With r²SCAN, we obtain for CuPbAsO$_4$ in P-1 a V/N of 15.3 Å3/atom. With PET-MAD-S 1.6 (machine-learned potential), we obtain for NbVW in Imma a bulk elastic modulus of 184 GPa. With BLYP, we obtain for MgIrCuGa in F-43m a heat of formation of -0.33 eV per atom. Calculations on AlB2-type ZrB$_2$ with r²SCAN yield a frequency of the lowest Γ-point optical mode (negative values denote imaginary frequencies) of 453.8 cm⁻¹, a 300 K lattice-scattering resistivity in the basal plane of 4.864 micro-ohm cm, a phonon resistivity ρ$_{ph}$ parallel to c at T = 300 K of 5.920 micro-ohm cm, a λ$_{ep}$ of 0.126 and a mean free path of electrons at 300 K of 46.85 nm. Measurements on ZrB2 (P6/mmm) find a resistivity of 9.2 μΩ cm (298 K) and a resistivity of 10 μΩ cm (AlB2-type hexagonal, ceramic, 300 K, four-probe ac resistivity). With GW (G0W0@PBE), we obtain for rock-salt BaTe in Fm-3m (+3% biaxial strain in the (110) plane, other dimensions held) a calculated lowest direct bandgap of 2.991 eV. With rigid-ion Morse (force field), we obtain for hexagonal delafossite ScCuO$_2$ (uniaxial strain ε = -1% along [1-100]) a strain-induced change in total energy of 0.797 meV per atom and a uniaxial stress (+ tensile, − compressive) of -2.004 GPa. Calculations on In$_5$PAs$_2$Sb$_2$ in C2/m with PBEsol yield a heat of formation of -0.02 eV per atom. Calculations on Pt4Cu in I4/m with HSE06 yield a bulk elastic modulus of 241 GPa.